compound & space group & method & remark & result & experiment \\
\hline
alpha-ThSi2-type lanthanum disilicide & No. 141 & optB88-vdW & - & lattice constant a 4.365 Å; lattice constant c 13.839 Å & a = 4.281, c = 13.75 Å (α-ThSi2 type) \\
sinoite (disilicon dinitride oxide) & - & PBEsol & - & elastic constant C33 306 GPa; elastic constant C44 131 GPa; elastic constant C66 72.8 GPa & - \\
ZrSiS & P4/nmm & optB86b-vdW & - & isotropic shear modulus 94.0 GPa; isotropic Young's modulus 229 GPa; isotropic Poisson's ratio 0.217; elastic constant C11 262 GPa; elastic constant C12 76.1 GPa; elastic constant C13 79.4 GPa & - \\
eulytite-type bismuth germanate & - & HSE06 & - & theoretical least direct gap 5.05 eV & band gap 4.1 eV (eulytite, 298 K, approximate) \\
B2 LuIr & Pm-3m & optB88-vdW & - & volume 19 Å³ per atom & volume 18.50 Å³/atom (diffraction) \\
zircon-type gadolinium vanadate & - & RPBE & in its own antiferromagnetic order & magnetic moment 0.0 μB per atom & - \\
farringtonite magnesium phosphate & - & r2SCAN0 & - & volume 12 Å³ per atom & volume 12.18 Å³/atom (diffraction) \\
ilmenite nickel titanate & No. 148 & vdW-DF3-opt2 & - & formation energy -2.3 eV per atom & formation enthalpy -1202 kJ/mol, or -2.492 eV/atom (298 K, Kubaschewski's thermochemical tables) \\
cubic cesium sodium iron chloride & - & r2SCAN & with HSE06's ε∞ & highest phonon at Γ with LO-TO splitting 293 cm⁻¹ & - \\
TbVO4 & I41/amd & rVV10 & - & bulk modulus 135 GPa & bulk modulus 122 GPa (zircon, powder, 300 K, high-pressure synchrotron XRD) \\
α-Ti & P63/mmc & HSE06+D3 & - & Debye temperature 522 K & Debye temperature 426 K (hexagonal, approximate) \\
orthorhombic OsB2 & Pmmn & PBEsol & - & formation energy -0.2 eV per atom & - \\
monoclinic boron carbide & No. 8 & PBEsol & - & formation energy -0.1 eV per atom & B4C (R-3m): formation enthalpy -17.1 kcal/mol (298 K) \\
rocksalt silver chloride & - & optB88-vdW & - & formation energy -0.6 eV per atom & formation enthalpy -127.1 kJ/mol (chlorargyrite, 298.15 K) \\
gamma-tin nitride & - & OFR2 & - & bulk modulus 179 GPa & bulk modulus 158 GPa (powder, high-pressure X-ray diffraction in argon) \\
CsCl-type ammonium chloride & No. 215 & HSE06+D3 & - & bulk modulus 27 GPa & NH4Cl (solid, Pm-3m): bulk modulus 17.8 GPa (single crystal, 298 K, from single-crystal elastic constants, cubic) \\
FeSb2O4 & P42/mbc & PBE & - & volume 16 Å³ per atom & volume 15.58 Å³/atom (diffraction) \\
hexagonal rhenium tetraboride & No. 194 & r2SCAN+D4 & - & lattice constant a 2.921 Å; lattice constant c 10.764 Å & a = 2.93, c = 10.815 Å (hexagonal, puckered boron layers linked by B2 dumbbells, 300 K, synchrotron powder XRD) \\
α-boron suboxide & - & AM05 & - & elastic constant C33 464 GPa; elastic constant C44 178 GPa; elastic constant C66 231 GPa & - \\
cubic yttrium platinum antimonide & No. 216 & vdW-DF-cx & - & lattice constant a 6.545 Å & a = 6.516 Å (diffraction) \\
aluminate sodalite Al$_6$Ca$_4$O$_{16}$W & No. 217 & r2SCAN & - & lattice constant a 9.362 Å & a = 9.29 Å (diffraction) \\
rocksalt niobium carbide & No. 225 & vdW-DF2 & - & bulk modulus 259 GPa & bulk modulus 307 GPa (initial value from lattice parameter compression, shock-based marker pressure scale, high-pressure X-ray diffraction) \\
BaTm2CuO5 & Pnma & r2SCAN+rVV10, with HSE06's ε∞ & - & static dielectric constant 16 & static permittivity 12.8 (ceramic, microwave frequency) \\
A-type praseodymium(III) oxide & No. 164 & vdW-DF2 & - & volume 17 Å³ per atom & Pr2O3 (P321): volume 15.40 Å³/atom (diffraction) \\